Crystal, Symmetry, Case, Theory, Remark, Result, expt.
2H-tantalum disulphide, -, "Si dopant on a S site (Si(S)), 1/16 substitution", HISS+SOC, -, density of states within about 0.4 eV of the Fermi energy 0.407 states/eV per atom, -
rock-salt chromium(III) nitride, Fm-3m, -, HSE06 hybrid DFT, not the ground state, density of states within about 0.4 eV of the Fermi energy 0.043 states/eV per atom; spin polarisation in the vicinity of the Fermi level 84.37 %; largest on-site spin moment 2.680 μ_B, "ordered moment 2.4 μB (for Cr, in the orthorhombic phase below the Néel point, by neutron diffraction)"
MgZr6N, P-1, "Hf dopant on a Zr site (Hf(Zr)) (14-fold site), 1/18 substitution", r2SCAN meta-GGA, -, density of states within about 0.4 eV of the Fermi energy 0.869 states/eV per atom, -
Ti2CrRh2CoAl2, P-4m2, "Pt dopant on a Rh site (Pt(Rh)) (site 1 of 2), 1/8 substitution", r2SCAN meta-GGA, -, density of states within about 0.4 eV of the Fermi energy 0.590 states/eV per atom; net spin magnetization integrated over the cell 14.5 μ_B; largest on-site spin moment 2.410 μ_B, -
Hf5GaSb3, P63/mcm, "Pb dopant on a Sb site (Pb(Sb)), 1/12 substitution", HSEsol, -, density of states within about 0.4 eV of the Fermi energy 0.314 states/eV per atom, -
body-centered cubic columbium, -, "substitutional Pt impurity (Pt(Nb)), 1/32 substitution", BEEF-vdW, -, density of states within about 0.4 eV of the Fermi energy 1.337 states/eV per atom, -
Sc3C2, P-3m1, "neutral Sc vacancy (V(Sc)) (3-fold site), 35-atom supercell", HSE06 hybrid DFT, -, density of states within about 0.4 eV of the Fermi energy 0.271 states/eV per atom, -
Zn3InFeO6, R3m, "neutral interstitial Cu (Cu(i)), 33-atom supercell", HSE06 hybrid DFT, not the ground state, density of states within about 0.4 eV of the Fermi energy 0.040 states/eV per atom; spin polarisation in the vicinity of the Fermi level -36.79 %; net spin magnetization integrated over the cell 10.22 μ_B; largest on-site spin moment 3.757 μ_B, -
CuGa5O8, F-43m, "Cl dopant on an O site (Cl(O)) (next to 4 Ga), 1/16 substitution", DFT-LDA, -, density of states within about 0.4 eV of the Fermi energy 0.128 states/eV per atom; net spin magnetization integrated over the cell 0.001 μ_B; largest on-site spin moment 0.000 μ_B, -
Ca3Au8Si3, P-1, -, HISS, -, density of states within about 0.4 eV of the Fermi energy 0.290 states/eV per atom, -
ScHfRuCo, F-43m, -, r2SCAN meta-GGA, "doubtful: the cells may be in different spin or electronic states, so their differences needn't come from the stated change", density of states within about 0.4 eV of the Fermi energy 0.413 states/eV per atom, -
Ca2ZnGa4Al3, C222, "Sn dopant on a Ga site (Sn(Ga)) (site 2 of 3), 1/12 substitution", r²SCAN+SOC, -, density of states within about 0.4 eV of the Fermi energy 0.206 states/eV per atom, -
HfZr3WC5, R3m, "neutral antisite Hf on the Zr sublattice (Hf(Zr)) (site 2 of 3), 30-atom supercell", rev-vdW-DF2, "doubtful: the cells may differ in a second way, such as a distortion that only some of them made, so their differences needn't come from the stated change", density of states within about 0.4 eV of the Fermi energy 0.217 states/eV per atom, -
BaPdP, P-6m2, "neutral antisite Pd on the P sublattice (Pd(P)), 24-atom supercell", HSE06 hybrid DFT, doubtful, density of states within about 0.4 eV of the Fermi energy 0.324 states/eV per atom, -
Zr2MoCu, Fm-3m, "neutral interstitial H (H(i)), 32-atom supercell", HSE06 hybrid DFT, -, density of states within about 0.4 eV of the Fermi energy 0.573 states/eV per atom, -
HfTa3C2As2, P3m1, "Pb dopant on an As site (Pb(As)) (next to 3 Hf and 3 Ta), 1/8 substitution", DFT (PBEsol), -, density of states within about 0.4 eV of the Fermi energy 0.271 states/eV per atom, -